According to DFT (PBE), GaPd2Dy in Pnma has a bulk modulus of 109 GPa. According to DFT (PBE), rubidium hexafluoroniobate in Cmcm has a volume of 30.8 Å³ per atom. At the r2SCAN+rVV10 level, Mn4RbAsTe3 in Cmcm shows a volume of 31.3 Å³ per atom. Experiment gives Cd5B3O9F (Cm) a volume of 12.13 Å³/atom (293 K, diffraction). According to DFT (r2SCAN), Cd5B3O9F in Cm has a volume of 12.0 Å³ per atom. At the r2SCAN+U level, RbFeSiO4 in Cm shows a largest atomic moment of 3.80 μB, a magnetisation of 0.00 T and a lead of parallel spins over the best other order of -13.3 meV per magnetic atom. According to hybrid DFT (HSE06), PbKPS4 in Pnma has a computed least direct gap of 3.28 eV. At the r2SCAN+rVV10 level, Mo2BaRb2O8 in R-3m shows a volume of 17.7 Å³ per atom. According to DFT (r2SCAN), Li9Sn2Si in Pm has a volume of 16.8 Å³ per atom. According to r2SCAN+rVV10, ordered Rb0.5K1.5PtC2 in P21/m has a net magnetic moment of 0.00 μB per atom. According to PET-MAD, IrTeI in F-43m (temperature: 800) has a mean linear thermal expansion from 300 K to 800 K in dynamics under a universal potential of 9.2 10⁻⁶/K and a largest less least expansion among the cell's axes, from 300 K to 800 K, in dynamics under a universal potential of 0.0 10⁻⁶/K. At the r2SCAN+U level, ThCoI5Br in C2/m shows a largest atomic moment of 2.60 μB, a magnetisation of 0.00 T and a lead of parallel spins over the best other order of -2 meV per magnetic atom. According to DFT (r2SCAN), CrLaS3 in Cmcm has a volume of 20.1 Å³ per atom. According to hybrid DFT (HSE06), CsAgF3 in I4/mcm has a computed least direct gap of 1.99 eV. At the r2SCAN+rVV10 level, SrSe11O23 in P1 shows a formation energy of -0.92 eV per atom. At the DFT (r2SCAN) level, Al8Fe4Eu in I4/mmm shows a volume of 14.9 Å³ per atom. As measured, As2O3 (phase not stated) has a band gap of 4.0 eV (approximate value). According to hybrid DFT (HSE06), As2O3 in Fdd2 has a computed band gap of 4.78 eV. As measured, FeS (phase not stated) has a cohesive energy of 792 kJ/mol (heats of formation). As measured, FeS (troilite, P-62c) has a density of 4.8 g/cm³. According to DFT (r2SCAN), iron(II) sulfide in P42/mnm has a density of 3.87 g/cm³, an energy above competing phases of 44 meV/atom, a cohesive energy of 4.31 eV/atom and a states at Fermi level of 0.73 per eV per atom. At the DFT (PBE) level, Rb2Hg3Se4 in Ibam shows a density of 6.12 g/cm³, an energy above competing phases of -66 meV/atom and a cohesive energy of 1.99 eV/atom. According to DFT (r2SCAN), Lu2KSbTe2 in P-3m1 has a formation energy of -1.45 eV per atom. According to DFT (r2SCAN), PbAuPr in P63/mmc (remark: 4f moments left out) has a net magnetic moment of 0.00 μB per atom. At the DFT (PBE) level, AlTaCo2 in Fm-3m (compare: mixture) shows a volume in PBE of 13.20 Å³ per atom, a formation energy in PBE of -0.475 eV per atom and a largest moment on an atom in PBE of 1.03 μB. At the DFT (PBE) level, Pt2Al in Pnma shows a bulk modulus of 205 GPa. At the DFT (r2SCAN) level, BCN in P3m1 shows a net magnetic moment of 0.00 μB per atom. At the r2SCAN+U level, Mn9O8Cl2 in R-3m shows a volume of 12.6 Å³ per atom. According to DFT (r2SCAN), CoScSi in P-62m has a volume of 14.4 Å³ per atom. Experimentally, Zr3N4 (I-43d) has a volume of 10.94 Å³/atom (diffraction). At the DFT (r2SCAN) level, zirconium(IV) nitride in P4/mmm shows a volume of 13.3 Å³ per atom. At the DFT (PBE) level, Al3TaScC4 in P-6m2 shows a formation energy of -0.34 eV per atom. At the DFT (r2SCAN) level, the BeScB(0001) surface in P63/mmc shows a surface energy of 2.26 J/m². According to DFT (PBE), Mg3UN4 in I4/mmm has a density of 6.55 g/cm³, an energy above competing phases of -138 meV/atom and a cohesive energy of 5.08 eV/atom. According to DFT (PBE), LuRh in Pm-3m has a bulk modulus of 123 GPa. According to DFT (r2SCAN), Rh4LuNaB4 in F222 has a formation energy of -0.56 eV per atom. At the DFT (PBEsol) level, Li2I2O8 in P1 shows a net magnetic moment of 0.00 μB per atom.